DFT results

According to PET-OMat-S (machine-learned potential), ScReC2 in P6_3/mmc, hexagonal has an atomic volume of 10.9 Å^3/atom. According to DFT-PBE, IrRh in Pmmm (-0.5% uniaxial strain along [001]) has an atomic volume of 14.2 Å^3/atom. At the RPBE level, OsTcO6 in P4/mmm (at 8 GPa) shows an atomic volume of 13.1 Å^3/atom. According to PET-OMat-S (machine-learned potential), WMoAl10 in P312, trigonal (P = 16 GPa) has an atomic volume of 13.9 Å^3/atom. According to PBE+D3, InAlO3 in R3c, rhombohedral ((11-20) in-plane biaxial strain of +1.5%) has an atomic volume of 10.6 Å^3/atom. According to MACE-MPA-0 (machine-learned potential), RuCoPtAg in Pmmm, orthorhombic has an atomic volume of 14.5 Å^3/atom. At the GFN1-xTB (tight binding) level, TiS2 in I-42d (at 1 GPa) (remark: doubtful: it relaxed to a cell whose proportions differ from the given one's by over 8%) shows an atomic volume of 20.9 Å^3/atom. In experiments on TiS2 (C2/m) at ambient pressure, the volume is 39.12 Å³/atom (diffraction). According to PET-OMat-S (machine-learned potential), WReO6 in P4/mmm, tetragonal (P = 3 GPa) has an atomic volume of 13.9 Å^3/atom. According to PET-OMat-S (machine-learned potential), In3Ga3N4As2 in Cm, monoclinic ((001) in-plane biaxial strain of +2%) has an atomic volume of 18.0 Å^3/atom. According to optB88-vdW, WMoSe3Te in P3m1, trigonal has an atomic volume of 22.8 Å^3/atom. At the DFT-PBE level, Pb2TiTaO6 in P4/mmm, tetragonal (uniaxial [110] strain of +0.8%) shows an atomic volume of 13.2 Å^3/atom. According to DFT-r2SCAN, zinc-blende ZnS in F-43m, cubic ((111) in-plane biaxial strain of -1%) has an atomic volume of 19.3 Å^3/atom. In the lab, unstrained ZnS (F-43m) shows a volume of 19.09 Å³/atom (diffraction). At the MACE-MPA-0 (machine-learned potential) level, Pb5C4Ge in R3m, rhombohedral shows an atomic volume of 21.0 Å^3/atom. According to rigid-ion Morse (force field), GeSi3O8 in P321, trigonal has an atomic volume of 17.6 Å^3/atom. At the MACE-MPA-0 (machine-learned potential) level, TiTaGe2 in R-3m, rhombohedral shows an atomic volume of 17.3 Å^3/atom. According to DFT-PBE, CuAu-ordered AlGaAs2 in P-4m2 has an atomic volume of 23.7 Å^3/atom. According to PBE+D3(BJ), ZrReS3Te in P3m1, trigonal has an atomic volume of 20.7 Å^3/atom. According to GFN1-xTB (tight binding), In2GaAlAs4 in P3m1 has an atomic volume of 24.7 Å^3/atom. At the r2SCAN+rVV10 level, cubic BaTiO3 in Pm-3m (started as Pm-3m) shows an atomic volume of 12.7 Å^3/atom. Measurements on it find a volume of 12.86 Å³/atom (diffraction). According to DFT-PBE, In3Au5O4 in C2/m, monoclinic has an atomic volume of 20.0 Å^3/atom. At the DFT-PBEsol level, ZrSnS2Se2 in C2, monoclinic (remark: doubtful: it relaxed to a cell whose proportions differ from the given one's by over 8%) shows an atomic volume of 29.3 Å^3/atom. At the PBE+D3(BJ) level, Ru2Br3I3 in Amm2 (-1.2% biaxial strain in the (100) plane) shows an atomic volume of 28.0 Å^3/atom. According to SevenNet-l3i5 (machine-learned potential), Mn2NAs in P-6m2, hexagonal has an atomic volume of 11.1 Å^3/atom. At the MACE-MPA-0 (machine-learned potential) level, Ta3Ge2Si4 in Fmm2, orthorhombic shows an atomic volume of 15.2 Å^3/atom. According to DFT-PBEsol, Hf4NbN5 in I4/mmm, tetragonal has an atomic volume of 11.2 Å^3/atom. At the AM05 level, fcc iridium shows an atomic volume of 14.0 Å^3/atom. Experimentally, it has a volume of 14.15 Å³/atom (diffraction). At the DFT-r2SCAN level, PbSi9 in I-4, tetragonal shows an atomic volume of 21.6 Å^3/atom. According to PW91, Cd4HgTe5 in R3m, rhombohedral has an atomic volume of 36.4 Å^3/atom. At the MACE-MPA-0 (machine-learned potential) level, Sc2TaNbO8 in P2 (-1.2% uniaxial strain along [100]) shows an atomic volume of 12.0 Å^3/atom. At the PET-OMAD-S (machine-learned potential) level, hcp Pt in P63/mmc shows an atomic volume of 15.1 Å^3/atom. Experiment gives Pt (Fm-3m) a volume of 15.09 Å³/atom (diffraction). At the PET-OMat-S (machine-learned potential) level, PtSiCSn in P3m1, trigonal (P = 12 GPa) shows an atomic volume of 15.3 Å^3/atom. At the PET-OMat-S (machine-learned potential) level, PtNi3Al4 in P4/mmm, tetragonal ((100) in-plane biaxial strain of +1%) shows an atomic volume of 12.8 Å^3/atom.